Formula & Symmetry & System & experimental value & Functional & Result \\
\hline
HfGeSi4N8 & F-43m, cubic & - & - & GGA-PBE & calculated widest gap near the Fermi level 3.025 eV; calculated gap between filled and empty levels 3.025 eV \\
zinc-blende GaAs & F-43m & (110) surface, 14.1 Å film & bulk GaAs (zincblende, F-43m): band gap 1.42 eV (297 K, earlier measurement quoted from literature) & RPBE & calculated band gap 0.83 eV \\
epsilon-Ti2N & P42/mnm, tetragonal & (001) slab, d_slab = 4.5 Å & - & revPBE & surface energy 2.57 J/m2 \\
MoReS4 & Pmma, orthorhombic & - & - & PBE+D3(BJ) & volume 17.0 Å³/atom \\